Computed values

Compound & Space group & Case & experiment & Functional & Remark & Result \\
\hline
Li2TaNbO6 & Fm-3m & - & - & PBEsol & doubtful & average electron effective mass 0.39 m₀ \\
La2FeAlO6 & P4/mmm & - & - & CHGNet 0.3.0 (machine-learned potential) & - & lowest ω_opt(Γ) (< 0 if imaginary) -205.2 1/cm \\
MgMn & Pm-3m & - & - & AM05 & not the ground state; without LO-TO splitting & highest Γ-point phonon frequency 301 1/cm \\
AlZr2NbO8 & I-4 & -2% uniaxial strain along [001] & - & PBEsol & - & computed direct band gap 3.053 eV \\
CsPbIBr2 & P4/mmm & - & - & r2SCAN+D3(BJ) & - & cell volume per atom 44.2 Å³ per atom \\
C15 TaV2 & - & - & volume 15.29 Å³/atom (diffraction) & r²SCAN & - & cell volume per atom 14.9 Å³ per atom \\
bulk Janus 3R-MoSSe & - & - & - & PBE+D3(BJ) & - & cell volume per atom 18.3 Å³ per atom \\
ordered Sn0.5Si0.5O2 & P21 & - & - & MACE-MPA-0+D3(BJ) (machine-learned potential) & - & formation energy per atom -2.27 eV per atom \\
In5S5Cl & P21/m & +1.5% biaxial strain in the (001) plane & - & HSE06@PBE & - & computed Eg 1.84 eV \\
GeAsO3 & Fm-3m & - & - & PBEsol & - & ρ 5.632 g/cm³; mean nearest-neighbor separation 2.040 Å; lattice constant a 7.726 Å; mean Ge-site bond distance (CN = 12) 2.733 Å \\
MoGePt & I4mm & - & - & optB86b-vdW & - & Fermi velocity averaged over the Fermi surface 4.396 10⁵ m/s \\
NaLiTa2O6 & R32 & - & - & MACE-MPA-0 (machine-learned potential) & - & single-crystal elastic constant C44 80.19 GPa; Poisson's ratio (Hill) 0.246; polycrystalline longitudinal sound velocity 6.049 km/s; polycrystalline transverse sound velocity 3.510 km/s; θD^el 511.8 K \\
Ca2ZrTiO6 & Fm-3m & on the lattice of Sr2ZrTiO6 & - & PBE & - & average electron effective mass 0.63 m₀ \\
Pt3NiGe2Si2 & Pm & +4.5% shear strain between [010] and [100] & - & PBEsol & - & density of states within about 0.2 eV of the Fermi energy 0.286 states/eV per atom; energy relative to the unstrained structure 7.274 meV per atom; τ 3.463 GPa \\
HfTi2IrSi4 & Pm & -1.2% biaxial strain in the (001) plane & - & PBEsol & - & density of states within about 0.2 eV of the Fermi energy 0.491 states/eV per atom \\
B2S2Te & I41md & at 1.5 GPa & - & PBE & - & lowest ω_opt(Γ) (< 0 if imaginary) 93.20 1/cm; ε∞ (isotropic average) 8.491; directionally averaged long-wavelength refractive index 2.914 \\
NbCrN2 & P3m1 & - & - & PET-OMat-S (machine-learned potential) & - & lowest ω_opt(Γ) (< 0 if imaginary) 127.1 1/cm \\
ordered In0.5Ga2.5P2 & R3m & - & - & LDA & - & cell volume per atom 20.8 Å³ per atom \\
KSbSe2 & P2/c & +4.5% uniaxial strain along [001] & - & PBE & - & computed direct band gap 1.260 eV \\
Ge5SiN8 & I-4 & +2% biaxial strain in the (001) plane & - & PBEsol & - & cell volume per atom 11.2 Å³ per atom \\
Ta2Nb3N5 & C2/m & - & - & PET-OMat-S (machine-learned potential) & - & bulk modulus 289 GPa \\
α-Ti & P63/mmc & - & - & AM05 & - & density of states within about 0.2 eV of the Fermi energy 1.057 states/eV per atom; Fermi velocity averaged over the Fermi surface 2.776 10⁵ m/s \\
SbTe & Fm-3m & on the lattice of BiTe & - & PBEsol & - & mean nearest-neighbor separation 3.198 Å; mean Sb-site bond distance (CN = 6) 3.198 Å \\
CaTiAsBr & Pmm2 & - & - & HSEsol & - & total magnetic moment per atom 0.49 Bohr magnetons per atom \\